Simulation summary

Ag [R3̄m, #166]
functional: DFT-PBE
volume: 18 Å³ per atom
experimental value: Ag (Fm-3m): volume 17.06 Å³/atom (diffraction)

lanthanum zirconium oxide La₂Zr₂O₇ [Fd3̄m, #227]
functional: DFT-PBEsol
electron band mass: 0.96 m_0

Ag-Pb compound AgPb [Pm3̄m, #221], (1 1 0) face, 7.8-Å-thick slab
functional: PET-OMat-S (machine-learned potential)
specific surface energy: 0.3 J/m²

Li₂Cu₂SeTe [P4mm, #99], neutral tellurium-on-selenium antisite, supercell size: 24 atoms, reference: pure elements
functional: AM05
remark: doubtful: it includes the strain energy of another functional's geometry
formation enthalpy: 0.4 eV

WMoAl10 [P312], Fe substituting for Al (site 5 of 5), 1 in 40
functional: PET-OMat-S (machine-learned potential)
ΔE_sub: 0.6 eV

Fe-Pt-Co compound FePt₂Co [P4/mmm, #123], iron-site copper, sublattice concentration 1/8
functional: DFT-PBEsol
ΔE_sub: 0.5 eV

Zn2Cd4Se3Te3 [Cm]
functional: DFT-PBEsol
volume: 29 Å³ per atom

zinc-blende GaSb [F-43m]
functional: DFT-PBE
remark: doubtful: the k-mesh, or the interpolation on it, may be too coarse
v_L (polycrystal): 3.644 km/s
polycrystalline transverse sound velocity: 1.882 km/s
Debye temperature derived from elastic moduli: 201.8 K
experimental value: longitudinal speed of sound 4.3 km/s, transverse speed of sound 2.52 km/s, Debye temperature 266 K

InAl2SbAs2 [Imm2]
functional: DFT-r2SCAN
a-axis length: 4.211 Å
lattice parameter b: 4.240 Å
c-axis length: 17.92 Å
density ρ: 4.571 g/cm³
mean nearest-neighbour (NN) spacing: 2.544 Å
minimum distance between any two atoms: 2.487 Å

gahnite (ZnAl₂O₄)
functional: DFT-PBE
static dielectric constant κ: 9
experimental value: static permittivity 8.5 (ceramic, at 12.3 GHz)

W2B [I4/mcm], neutral W vacancy, 24-atom cell
functional: DFT-r2SCAN
average nearest-neighbor outward relaxation at the defect site: -0.040 Å
greatest distance moved by any host atom: 0.111 Å

tantalum germanide TaGe₂ [P6₂22, #180], (0001) face, 9.0-Å-thick slab
functional: DFT-PBEsol
mean nearest-neighbour (NN) spacing: 2.601 Å
vertical distance between the film's topmost and bottommost nuclei: 7.101 Å
minimum distance between any two atoms: 2.553 Å

hafnium vanadium selenide HfVSe₄ [P2/m, #10], 2D sheet, 2-layer
functional: r²SCAN+rVV10
total magnetic moment per atom: 0.2 Bohr magnetons per atom

beta-Ge₃N₄
functional: HSE06@PBE
theoretical band-gap energy: 3.6 eV

lanthanum manganese silicide LaMnSi₂ [Cmcm, #63], (0 0 1) face, 4.0-Å-thick slab
functional: DFT-PBEsol
electronic density of states near the Fermi level (within about 0.2 eV): 0.727 states/eV per atom
spin polarization near E_F: -3.18 %
highest spin moment of any atom: 2.902 μ_B

Mn-Co compound MnCo₂ [P3̄m1, #164], (0001) face, 17.9-Å-thick slab
functional: DFT-PBEsol
remark: doubtful
density of states at the Fermi energy: 1.664 states/eV per atom

Ga₂PSb [P3m1, #156], antimony-site sulfur, sublattice concentration 1/9
functional: DFT (LDA)
remark: doubtful
electronic density of states near the Fermi level (within about 0.4 eV): 0.126 states/eV per atom

Ge₃Si₃N₈ [Pm, #6], neutral vacancy on the germanium sublattice (site 2 of 3), supercell size: 28 atoms, reference: pure elements
functional: DFT-PBEsol
formation enthalpy: 9.4 eV

indium gallium aluminum oxide InGaAl₂O₆ [R3, #146], neutral vacancy on the aluminum sublattice (site 2 of 2), calculated in a cell of 40 atoms
functional: DFT-r2SCAN
theoretical largest gap near E_F: 3.196 eV
theoretical energy gap between occupied and unoccupied states: 0.000 eV

SnGeSTe [R3m], (11-20) surface, 8.2 Å film
functional: DFT-PBEsol
mean nearest-neighbour (NN) spacing: 2.576 Å
vertical distance between the film's topmost and bottommost nuclei: 6.352 Å
minimum distance between any two atoms: 2.443 Å

CaCl2 [Fm-3m], (111) surface, 15.3 Å film
functional: DFT-PBEsol
specific surface energy: 0.2 J/m²

beta-GaS, 2D sheet, 4-layer
functional: DFT (LDA)
ionization potential: 5.9 eV
experimental value: GaS (P63/mmc): ionisation energy 6.5 eV

Ga₃Al₃P₂As₄ [P3m1, #156], gallium-site indium (site 1 of 3), sublattice concentration 1/9
functional: DFT-PBEsol
ΔE_sub: 0.5 eV

tetragonal TlInTe₂ [I4/mcm, #140]
functional: DFT-r2SCAN
theoretical band-gap energy: 0.9 eV
experimental value: band gap 0.86 eV (indirect)

hafnium zirconium carbide Hf₃ZrC₄ [Pmmm, #47], neutral vacancy on the carbon sublattice (site 1 of 3), calculated in a cell of 32 atoms
functional: DFT-r2SCAN
average nearest-neighbor outward relaxation at the defect site: 0.080 Å
greatest distance moved by any host atom: 0.088 Å

GeBi₂Te₄ [R3̄m, #166], neutral germanium-on-tellurium antisite (3-fold site), calculated in a cell of 28 atoms
functional: rev-vdW-DF2
average nearest-neighbor outward relaxation at the defect site: -0.250 Å
greatest distance moved by any host atom: 0.281 Å

Bi3SbTe6 [Pm]
functional: r²SCAN+D3(BJ)
average spacing between adjacent layers: 10.45 Å

nickel oxide NiO [Fm3̄m, #225], (0 0 1) face, 6.1-Å-thick slab
functional: DFT-PBEsol
remark: not the ground state
work function φ: 4.3 eV
experimental value: NiO (NaCl type, Fm-3m): work function 5.55 eV

CoCrS₂Br₂, 2D sheet
functional: DFT-PBEsol
remark: doubtful
work function φ: 5.5 eV

tin silicide SnSi₁₃ [R3, #146], silicon-site boron (site 4 of 5), sublattice concentration 1/26
functional: DFT-PBEsol
ΔE_sub: 0.8 eV

MnFe2Ni [P4/mmm]
functional: DFT (LDA)
remark: doubtful
v_L (polycrystal): 6.932 km/s
polycrystalline transverse sound velocity: 3.894 km/s
Debye temperature derived from elastic moduli: 598.9 K

HfTiGe2Si2 [C2], (100) surface, 6.6 Å film
functional: DFT-PBE
mean nearest-neighbour (NN) spacing: 2.623 Å
vertical distance between the film's topmost and bottommost nuclei: 4.625 Å
minimum distance between any two atoms: 2.525 Å